Calculated properties

* Fe1 La1 Si1 (P4/nmm, no. 129), (100) facet, 12.1 Å film: GGA-PBEsol (remark: doubtful) calculated band gap 0.0 eV
* Mo2TeS3 (Cm), sheet, 1 layer: PBE+D3(BJ) mean distance to the nearest neighbour 2.451 Å, height between the outermost atoms 3.506 Å, lattice constant a 3.237 Å, lattice constant b 5.565 Å
* Cd2 Mg1 S1 Se2 (P2_1, no. 4): HSE06@PBE calculated band gap 2.3 eV
* Li2 Nb1 O6 Ta1 (R3, no. 146): SevenNet-l3i5 (machine-learned potential) elastic constant C44 45.67 GPa, Poisson's ratio (Hill average) 0.284, longitudinal speed of sound in a polycrystal 5.606 km/s, transverse speed of sound in a polycrystal 3.077 km/s, elastic Debye temperature 459.0 K
* hcp strontium (P6_3/mmc, no. 194), (10-10) facet, 14.5 Å film: GGA-PBE work function 2.5 eV [experiment: Sr (fcc, Fm-3m): work function 2.74 eV (photoelectric)]
* ordered Sn0.5Ge0.5Se (Pmc2_1, no. 26), two-dimensional (2D) nanosheet, 3 layers: rVV10 (remark: doubtful) electron affinity 4.5 eV
* Fe3 Ni1 (Fm-3m, no. 225), neutral Fe vacancy defect (Vac_Fe) (next to 4 Fe and 4 Ni), 32-atom cell: GGA-PBEsol mean outward shift of the defect site's first shell of neighbours -0.049 Å, largest shift of a host atom 0.062 Å
* Mg1 N1 Se3 (R-3, no. 148), two-dimensional (2D) nanosheet, 1 layer: DFT-LDA ionization potential 5.7 eV
* Al2 In1 P3 (I-4m2, no. 119), (100) facet, 7.9 Å film: GGA-PBEsol mean distance to the nearest neighbour 2.377 Å, distance between the film's outermost nuclei 6.462 Å, shortest distance between two atoms 2.333 Å
* Mg2 Pt1 Si1 (P6_3/mmc, no. 194), substitutional Cu impurity at the Pt site (Cu_Pt), 1 in 8: r2SCAN meta-GGA (remark: doubtful: it includes the strain energy of another functional's geometry) substitution energy 2.8 eV
* Y2Sc2AlN5 (R3m), Ca substituting for Y (site 1 of 2), 1 in 6: GGA-PBEsol substitution energy 2.4 eV
* Pb2SSe (R-3m), neutral Se interstitial, 28-atom cell: HSE06@PBE calculated widest gap near the Fermi level 0.858 eV, calculated gap between filled and empty levels 0.858 eV [experiment: undoped PbS0.5Se0.5 (alloy, Fm-3m): band gap 0.33 eV (300 K)]
* Ni2 Se2 Tl1 (I4/mmm, no. 139), substitutional Cl impurity at the Se site (Cl_Se), 1 in 10: GGA-PBE density of states within about 0.4 eV of the Fermi level 0.696 states/eV per atom
* antifluorite potassium oxide, (110) facet, 4.5 Å film: r2SCAN meta-GGA ionization potential 2.3 eV
* rutile germanium dioxide (P4_2/mnm, no. 136), (100) facet, 6.6 Å film: PET-OMat-S (machine-learned potential) surface energy 0.8 J/m²
* Ge2 P2 Te1 (P-3m1, no. 164), two-dimensional (2D) nanosheet, 1 layer: PET-OMat-S (machine-learned potential) (remark: doubtful: it includes the strain energy of another functional's geometry) energy of formation 0.1 eV per atom
* CdCl2 (cadmium chloride) (R-3m, no. 166), two-dimensional (2D) nanosheet, 2 layers: HSE06@PBE ionization potential 8.9 eV
* 1T-tantalum disulfide (P-3m1, no. 164), two-dimensional (2D) nanosheet, 1 layer: r2SCAN+D3(BJ) work function 5.1 eV [experiment: TaS2 (P-3m1): work function 5.2 eV]
* Ge1 Sb1 Ti1 (P4/nmm, no. 129): GGA-PBEsol volume 18 Å³ per atom [experiment: volume 18.76 Å³/atom (295 K, diffraction)]
* As1 Li2 P1 Se4 (P1, no. 1): PET-MAD-S 1.6 (machine-learned potential) transverse speed of sound in a polycrystal 1.910 km/s, elastic Debye temperature 223.1 K
* ordered Ga0.5In0.5Sb (P3m1, no. 156), (11-20) facet, 6.6 Å film: GGA-PBE electron affinity 4.4 eV
* L12 Pd3Pt: GGA-PBEsol density 14.57 g/cm³, mean distance to the nearest neighbour 2.747 Å, mean distance from Pt to its 12 nearest neighbours 2.747 Å, mean distance from Pd to its 12 nearest neighbours 2.747 Å
* Pd1 S1 Se1 (Pca2_1, no. 29), (010) facet, 17.6 Å film: GGA-PBEsol surface energy 0.6 J/m²
* Br8 Cd1 Li2 Na4 (I4/mmm, no. 139): PBE+D3(BJ) (remark: doubtful: it includes the strain energy of another functional's geometry) energy of formation -1.6 eV per atom
* cubic cesium lead chloride: HSE03 calculated band gap 2.7 eV
* Co3 N1 V1 (Pm-3m, no. 221): WC density of states within about 0.4 eV of the Fermi level 1.133 states/eV per atom, spin polarisation near the Fermi level 30.31 %, largest spin moment on one atom 1.225 μB
* C1 N1 Nb1 Ti1 (P4/mmm, no. 123): GGA-PBE density of states within about 0.4 eV of the Fermi level 0.403 states/eV per atom
* wurtzite MgTe (P63mc), Bi substituting for Te, under -0.5% of biaxial strain in the (0001) plane, 1 in 18: PBE+D3 net spin moment of the cell 1 μB, largest spin moment on one atom 0.512 μB
* C2 Si1 Ta1 (P3m1, no. 156), substitutional Nb impurity at the Ta site (Nb_Ta) (site 1 of 4), 1 in 12: GGA-PBEsol lattice constant a 3.202 Å, lattice constant c 21.86 Å, mean distance from the doped site to its 4 nearest neighbours 2.078 Å, change in volume per atom -0.011 %
* I2 S1 Sb2 Se1 (Pmn2_1, no. 31), neutral S vacancy defect (Vac_S), 24-atom cell, from the pure elements: PET-MAD-S 1.6 (machine-learned potential) (remark: doubtful: it includes the strain energy of another functional's geometry) defect formation energy 1.4 eV
* Zr4C3N (R-3m), O substituting for N, 1 in 4: GGA-PBEsol density of states within about 0.4 eV of the Fermi level 0.199 states/eV per atom
* CdO (cadmium oxide), (110) slab, about 14 Å thick: DFT-LDA lattice constant a 3.546 Å, lattice constant b 5.015 Å, mean distance to the nearest neighbour 2.137 Å, height between the outermost atoms 12.48 Å